First-principles data

r2SCAN+D3(BJ) predicts that AlB3N2P2 [P3m1] (biaxial ε_∥ = +2.4%, (0001) plane) has an average volume per atom of 11.4 Å³ per atom.
DFT (PBEsol) gives SrTiO3 [P4mm] an average volume per atom of 11.8 Å³ per atom. In the lab, SrTiO3 (Pm-3m) shows a volume of 11.91 Å³/atom (diffraction).